Mo5S4Se6 (#164) was studied in PET-OMat-S (machine-learned potential) (remark: doubtful: it includes the strain energy of another functional's geometry), where its ΔEf equals -0.50 eV atom⁻¹. Co7PtPd6 (P4/mmm) was studied in PBE, where its net magnetization equals 1.12 Bohr magnetons per atom. Ba2ZrTiO6 (#225) (-0.8% biaxial strain in the (110) plane) was studied in PBEsol (remark: without LO-TO splitting), where its highest Γ-point phonon frequency equals 792 cm-1. Sn2SH2 (C2/m) was studied in rev-vdW-DF2, where its lowest zone-centre optic mode frequency (negative when imaginary) equals 42.01 cm-1. Si2GeN4 (P21/m) (+2% uniaxial strain along [010], other dimensions held) was studied in PBEsol, where its computed energy band gap equals 3.35 eV. Within PET-OMAD-S (machine-learned potential), orthorhombic tridymite (SiO2) (#20) (-1% biaxial strain in the (001) plane) is found to have a volume of 15.0 Å³/atom. Experimentally, unstrained SiO2 (C2221) has a volume of 15.08 Å³/atom (diffraction). Within PBEsol, CaI2 (Pnnm) (+0.8% uniaxial strain along [010]) is found to have a lowest zone-centre optic mode frequency (negative when imaginary) of 33.62 cm-1, a ⟨ε∞⟩ of 3.984 and a directionally averaged long-wavelength refractive index of 1.996. Measurements on unstrained CaI2 (P-3m1) find a refractive index of 1.8 (at 410 nm). Ba3ZrTi2O9 (#38) (-2% uniaxial strain along [100]) was studied in PBE, where its volume equals 14.0 Å³/atom. Within SevenNet-0 (machine-learned potential), Ru11Mo (#25) (remark: without LO-TO splitting) is found to have a highest Γ-point phonon frequency of 240 cm-1. Within PET-OMat-S (machine-learned potential), MnFe2Co3 (#65) is found to have a lowest zone-centre optic mode frequency (negative when imaginary) of 128.9 cm-1. high-temperature cubic Ni3Sn was studied in PW91, where its ΔEf equals -0.14 eV atom⁻¹. In experiments on Ni3Sn (P63/mmc), the formation enthalpy is -93.8 kJ/mol, or -0.243 eV per atom. Within PBE, rocksalt LaSe (#225) (at 3 GPa) is found to have a volume of 27.3 Å³/atom. Measurements on LaSe (Fm-3m) at ambient pressure find a volume of 27.65 Å³/atom (diffraction). Within PBE, Co4Al3Si (#146) (+1.6% biaxial strain in the (0001) plane) is found to have a DOS near EF (about ±0.2 eV) of 0.769 states/eV per atom, a degree of spin polarisation around EF of -3.80 %, a maximum local spin moment of 0.501 Bohr magnetons, an E(ε) − E(0) of 5.674 meV per atom and an avg. in-plane stress (+ = tension) of 4.909 GPa. monoclinic InSe (C2/m) (+1.5% biaxial strain in the (010) plane) was studied in HSE06@PBE, where its computed energy band gap equals 0.97 eV. In experiments on unstrained InSe (layered bulk crystal, polytype not specified, R3m), the band gap is 1.35 eV (optical transmission). Within LDA, C14 Laves phase TiFe2 (P63/mmc) (-2.4% biaxial strain in the (0001) plane, other dimensions held) is found to have a DOS near EF (about ±0.4 eV) of 1.271 states/eV per atom, an E(ε) − E(0) of 25.01 meV per atom, an avg. in-plane stress (+ = tension) of -14.97 GPa and a degree of spin polarisation around EF of -0.53 %. Within GFN1-xTB (tight binding), InAl2P3 (#156) (+2% uniaxial strain along [1-100]) is found to have a volume of 23.3 Å³/atom. KSr2AsCl2 (P-6m2) was studied in PBEsol, where its lowest zone-centre optic mode frequency (negative when imaginary) equals 44.55 cm-1. SnGeO4 (#65) (+1% biaxial strain in the (001) plane) was studied in PBE+D3(BJ), where its E(ε) − E(0) equals 1.994 meV per atom and its avg. in-plane stress (+ = tension) equals 3.123 GPa. CsAlSeTe (#69) was studied in PBE0@PBE, where its computed Eg (direct) equals 3.704 eV. Within LDA, MnWSn (#194) is found to have a DOS near EF (about ±0.2 eV) of 0.834 states/eV per atom, a degree of spin polarisation around EF of -9.24 % and a maximum local spin moment of 2.408 Bohr magnetons. PbZnO2 (#99) (at 6 GPa) was studied in HSE06@PBE, where its computed Eg (direct) equals 2.896 eV. willemite-II Si3N4 (#220) was studied in HSE06@PBE, where its computed energy band gap equals 5.55 eV. Experimentally, Si3N4 (amorphous) has a band gap of 5.0 eV (approximate value). AgCu3O2 (R-3m) was studied in MACE-MPA-0+D3(BJ) (machine-learned potential) (remark: without LO-TO splitting), where its highest Γ-point phonon frequency equals 607 cm-1. VS (Pnma) was studied in PBE, where its ΔEf equals -0.90 eV atom⁻¹. Experimentally, VS (B8, P63/mmc) has a formation enthalpy of -188 kJ/mol (298 K). Within SevenNet-0 (machine-learned potential), HfWN2 (#187) (-1.2% biaxial strain in the (0001) plane) is found to have an E(ε) − E(0) of 5.604 meV per atom and an avg. in-plane stress (+ = tension) of -7.831 GPa. Within PBEsol, HfSiO4 (#115) is found to have a volume of 9.9 Å³/atom. Measurements on HfSiO4 (I41/amd) find a volume of 10.73 Å³/atom (diffraction). FePdCo2 (#139) (+2.4% biaxial strain in the (001) plane, other dimensions held) was studied in PBEsol, where its computed energy band gap equals 0.00 eV. Within PBE, ScZrTaV (#25) is found to have a DOS near EF (about ±0.2 eV) of 1.071 states/eV per atom and a Fermi-surface average of vF of 3.041 10⁵ m/s. VCo2Sn (#225) was studied in PBE, where its ΔEf equals -0.08 eV atom⁻¹. LiLaSn2O6 (#225) was studied in HSE06@PBE, where its computed Eg (direct) equals 3.133 eV. MgZnO2 (P3m1) was studied in PBEsol, where its polycrystalline shear modulus in the Voigt-Reuss-Hill approximation equals 43.16 GPa, its E_VRH equals 116.8 GPa, its ΔE (vs. P-4m2 phase) equals -13.06 meV per atom, its Poisson's ratio (Voigt–Reuss–Hill average) equals 0.353 and its isotropic aggregate VP equals 6.683 km/s. Cd4HfSnO8 (#10) (-0.5% biaxial strain in the (010) plane) was studied in PBEsol (remark: doubtful), where its directionally averaged hole effective mass (harmonic mean) equals 1.719 mₑ.